Calculated properties

## MoB2 in P63/mmc, at 16 GPa
DFT-PBEsol results
electronic DOS in a window of about ±0.4 eV centered on the Fermi energy: 0.267 states/eV per atom

## h-BN in P63/mmc
DFT (LDA) results
cell volume per atom: 9 A^3/atom
measured: volume = 9.04 Å³/atom (diffraction)

## BaAl2ZrO6 in R32
SevenNet-0+D3(BJ) (machine-learned potential) results
lowest zone-center optical phonon frequency (negative if imaginary): -230.0 cm⁻¹

## CdZnS2 in P-4m2
BLYP results
lowest zone-center optical phonon frequency (negative if imaginary): 76.47 cm⁻¹

## α-Co in P63/mmc
revPBE results
remark: without LO-TO splitting
highest phonon wavenumber at q = 0 (without LO–TO splitting): 218 cm⁻¹

## FeMn3Si4 in R3
DFT-PBEsol results
heat of formation: -0.6 eV/atom

## W3GeSi5 in Fmm2, +3% isotropic strain within the (001) plane
DFT-PBEsol results
strain energy: 36.64 meV atom⁻¹
⟨σ∥⟩ (tension positive): 13.61 GPa

## MgSbF5 in P21/c, -0.8% isotropic strain within the (010) plane
DFT (LDA) results
cell volume per atom: 13 A^3/atom

## hexagonal MnTe
DFT-PBE results
a-axis lattice constant: 4.100 Å
unit-cell parameter c: 6.446 Å
ρ: 6.461 g/cm3
average nearest-neighbor distance: 2.864 Å
measured: a = 4.148, c = 6.712 Å (300 K, XRD), density = 6.08 g/cm³ (α, NiAs type, 293 K, X-ray unit cell volume)

## In2Ga2Sb3P in R3m, +1.5% uniaxial strain along [11-20]
DFT-PBE results
cell volume per atom: 31 A^3/atom

## CdZn9 in Amm2, +1.5% isotropic strain within the (001) plane
DFT-PBEsol results
remark: doubtful
strain energy: 2.089 meV atom⁻¹

## KEuHfNbO6 in P42/mmc
SevenNet-0 (machine-learned potential) results
cell volume per atom: 14 A^3/atom

## ScInN2 in P4/mmm, +2.4% strain applied along the [110] axis
hybrid DFT (HSE06) results
calculated Eg: 1.3 eV

## ZrTiSi2 in Pmn21, +2% isotropic strain within the (010) plane
PET-OMat-S (machine-learned potential) results
cell volume per atom: 17 A^3/atom

## ZrTiH2 in Pmmm
AM05 results
heat of formation: -0.4 eV/atom

## KI, free-standing 2D crystal
HSEsol results
ionization potential: 6.6 eV